Ca6Ag16N (Im-3m): calculated and measured properties

Lattice constant a
- calculated, r²SCAN: 9.78 Å
- measured: 9.784 Å (diffraction)

Volume
- calculated, r²SCAN: 20.35 Å³/atom
- measured: 20.36 Å³/atom (diffraction)